CuAl3P2Se2 (space group P-4m2, tetragonal)
functional: PBEsol
remark: doubtful
ε(0): 10.3

Mg2ZnCdS4 (space group I-4, tetragonal)
functional: r2SCAN
ε(0): 7.5

CaV2O6 (space group C2/m, monoclinic)
functional: PBEsol
ε(0): 11.0
measured: static permittivity = 10.2 (powder, microwave dielectric measurement)

cubic CaSiO3 perovskite, +2% uniaxial strain along [001], other dimensions held
functional: r2SCAN
ε(0): 23.2
measured: unstrained CaSiO3 (wollastonite, P-1): static permittivity = 6.57 (60 Hz, 250 mesh powder in liquid, powder in dielectric liquid)

RbBiSeTe (space group R3m, rhombohedral)
functional: r2SCAN
ε(0): 37.0

CuBC4N4 (space group P-43m, cubic), +2.4% biaxial strain in the (111) plane, other dimensions held
functional: PBEsol
ε(0): 3.3

CsRbO2 (space group Imm2, orthorhombic)
functional: PBEsol
ε(0): 6.9

IrSbP (space group P2_1/c, monoclinic), +3% biaxial strain in the (001) plane
functional: PBEsol
remark: doubtful
ε(0): 30.1

Ba4PI4Br (space group C2/m, monoclinic)
functional: r2SCAN
ε(0): 8.5

tetragonal KN3 (space group I4/mcm), -1% uniaxial strain along [100]
functional: PBEsol
ε(0): 5.8
measured: unstrained KN3 (I4/mcm): static permittivity = 6.9

InAlP2 (space group R3m), +3% biaxial strain in the (11-20) plane, other dimensions held
functional: r2SCAN
ε(0): 11.6

Ba2YAg5S6 (space group C2/m, monoclinic)
functional: PBEsol
ε(0): 15.5